First-principles data

3R-WS2 (R3m), -3.6% biaxial strain in the (0001) plane by PBE+D3(BJ) -> m$_h$* (harmonic average over directions) 0.814 m₀, strain energy per atom 46.32 meV per atom, half-trace of the in-plane stress tensor (compression negative) -12.45 GPa; vs experiment: WS2 (single layer, P63/mmc): hole mass 0.4 m_e (monolayer, film, 110 K, ARPES)